Calculated properties

zirconium silicide ZrSi2 [Fddd, No. 70] by revPBE => calculated Eg 0.00 eV [measured: ZrSi2 (phase not stated): band gap 0 eV (metallic, no gap)]
ZrTiS2Se2, isolated sheet, +2% uniaxial strain in its plane, at right angles to a shortest lattice vector, other dimensions held by PBE+rVV10L => calculated Eg 0.00 eV
γ-Si3N4 [Fd-3m, No. 227] by DFT (LDA) => calculated Eg 3.21 eV [measured: band gap 4.8 eV (cubic spinel, powder, soft X-ray absorption and emission spectroscopy)]
cadmium iodide CdI2 [P42/nmc, No. 137] by r2SCAN+D3(BJ) => calculated Eg 2.63 eV [measured: CdI2 (phase not stated): band gap 3.1 eV (bulk)]
Ga4Al2P3Sb3 [P-4m2, No. 115], -2.4% uniaxial strain along [110] by HSE06@PBE => calculated Eg 0.81 eV
yttrium aluminum nitride YAl3N4 [Pm-3m, No. 221] by GW (G0W0@PBE) => calculated Eg 2.60 eV
magnesium copper gallium oxide Mg4CuGaO6 [P2/m, No. 10] by DFT-HSE06 => calculated Eg 2.12 eV
Ge2CO6 [C2], +1.6% biaxial strain in the (001) plane by MS2 => calculated Eg 4.11 eV
InGaPAs [R3m, No. 160], +1.5% uniaxial strain along [11-20], other dimensions held by DFT-PBE (remark: doubtful: the gap is so narrow that the bands may be crossed or inverted) => calculated Eg 0.08 eV
cubic perovskite CsCdF3 [Pm-3m, No. 221], +1% biaxial strain in the (001) plane by HSE06@PBE => calculated Eg 5.19 eV
In3Al3N4As2 [P3m1, No. 156], -1.5% biaxial strain in the (0001) plane by DFT-PBEsol => calculated Eg 0.00 eV
hafnium titanium oxide HfTiO4 [P21, No. 4] by DFT-PBEsol => calculated Eg 2.72 eV [measured: HfTiO4 (orthorhombic, Pbcn): optical gap 3.42 eV (nanostructure, nanocrystalline sputtered film, allowed indirect transition, optical transmission)]
cadmium fluoride CdF2 [P42/mnm, No. 136] by DFT-PBEsol => calculated Eg 2.74 eV [measured: CdF2 (Fm-3m): band gap 8.0 eV (approximate value)]
Pb5SSeTe3 [I4mm] by DFT-PBE => calculated Eg 0.52 eV
chalcopyrite CuInS2 [I-42d, No. 122], +2% biaxial strain in the (001) plane by DFT-PBE => calculated Eg 0.00 eV [measured: unstrained CuInS2 (tetragonal, I-42d): band gap 1.5 eV (direct)]
B2 PdZn [Pm-3m, No. 221] by DFT-PBEsol => calculated Eg 0.00 eV